HSE06 predicts that AlFe<sub>5</sub>Ni<sub>6</sub> in Immm (under uniaxial strain of +0.75% in the [001] direction) has a net magnetic moment of 1.57 μB/atom.
AM05 predicts that AlB2-type B<sub>2</sub>Cr in P6/mmm has a net magnetic moment of 0.07 μB/atom.
LDA+U gives F<sub>6</sub>Li<sub>2</sub>V in P-31m a net magnetic moment of 0.11 μB/atom.
LDA predicts that FeGeMn in Pmmn (at 6 gigapascals) has a net magnetic moment of 1.53 μB/atom.
LDA gives Cu<sub>8</sub>V in I4/mmm a net magnetic moment of 0.27 μB/atom.
PBEsol gives CrPt<sub>7</sub> in I4/mmm (under uniaxial strain of +3% in the [001] direction) a net magnetic moment of 0.31 μB/atom.
r2SCAN+rVV10 predicts that F<sub>2</sub>MnS<sub>6</sub> in C2/m (biaxially strained by -3.6% in the (010) plane, cell otherwise fixed) has a net magnetic moment of 0.56 μB/atom.
PBEsol gives Fe2NiPdTe8 in C2/m (on the lattice of Fe2PdPtTe8) a net magnetic moment of 0.13 μB/atom.
PBEsol+SOC gives Li<sub>2</sub>MnSiTe<sub>4</sub> in I-42m a net magnetic moment of 0.62 μB/atom.
HSE06 gives Cs2NaVClF5 in I4mm (spins alternating (110) planes) a net magnetic moment of 0.00 μB/atom.
AM05 gives Fe<sub>3</sub>Pd<sub>4</sub>Si in I4/mmm (remark: not the ground state) a net magnetic moment of 0.00 μB/atom.
r2SCAN+rVV10 gives Co<sub>7</sub>Ta<sub>2</sub> in C2/m (using the Hf<sub>2</sub>Co<sub>7</sub> cell parameters) a net magnetic moment of 1.13 μB/atom.
In the lab, Co0.25Pt0.75 (Pm-3m) shows a saturation moment per atom of 0.61 μB. PBEsol+SOC gives CoPt<sub>3</sub> in P4/nmm a net magnetic moment of 0.53 μB/atom.
HSE06 gives Hf2ZrVN4 in Pmmm (at 12 GPa) a net magnetic moment of 0.25 μB/atom.
AM05 predicts that CoTi<sub>8</sub>Zn<sub>3</sub> in P4/mmm has a net magnetic moment of 0.00 μB/atom.
vdW-DF-cx gives AlIn<sub>2</sub>Mn<sub>5</sub> in I4/mmm a net magnetic moment of 1.22 μB/atom.
PBEsol gives Al<sub>3</sub>Hf<sub>2</sub>Mn<sub>4</sub> in P-3m1 (FM state) a net magnetic moment of 0.33 μB/atom.
LDA+U gives Al<sub>4</sub>CdCoO<sub>8</sub> in F-43m a net magnetic moment of 0.21 μB/atom.
HSE06 predicts that F<sub>5</sub>FrMnTl in Pmmm has a net magnetic moment of 0.00 μB/atom.
r2SCAN predicts that MnNi<sub>7</sub> in I4/mmm (using the MnFe<sub>7</sub> cell parameters) has a net magnetic moment of 1.01 μB/atom.
r2SCAN+rVV10 predicts that YReCo4 in F-43m has a net magnetic moment of 1.36 μB/atom.
MVS predicts that EuHCl in P4/nmm (-1% uniaxial strain along [110]) has a net magnetic moment of 2.33 μB/atom.
HSE06 predicts that Y2Co6Al3B in P-6m2 (-2% uniaxial strain along [0001]) (remark: doubtful) has a net magnetic moment of 0.70 μB/atom.
HISS predicts that Th3P4-type S<sub>4</sub>Sm<sub>3</sub> has a net magnetic moment of 2.29 μB/atom.
r2SCAN gives MnGa4 in Im-3m (+1.5% shear strain between [110] and [001]) (remark: not the ground state) a net magnetic moment of 0.17 μB/atom.
PBEsol+SOC predicts that VMnCoNi in Pmmm (remark: doubtful) has a net magnetic moment of 0.39 μB/atom.
vdW-DF2 gives Ni<sub>2</sub>Te<sub>6</sub>V in C2/m a net magnetic moment of 0.21 μB/atom.
r2SCAN predicts that LaMnO<sub>6</sub>Sb in P312 has a net magnetic moment of 0.33 μB/atom.
rMS-RPBEl predicts that CoFe<sub>3</sub>MnNi in P4mm has a net magnetic moment of 1.92 μB/atom.
SOGGA gives NbO<sub>6</sub>TaV in Cm (++− spin pattern) a net magnetic moment of 0.11 μB/atom.
HSE06 gives Br<sub>3</sub>Cs<sub>2</sub>I<sub>3</sub>Mo in P-3m1 ((0001) biaxial strain, ε = -2%) a net magnetic moment of 0.22 μB/atom.
r2SCAN predicts that Mn3Sn in Pm-3n (remark: not the ground state) has a net magnetic moment of 2.83 μB/atom.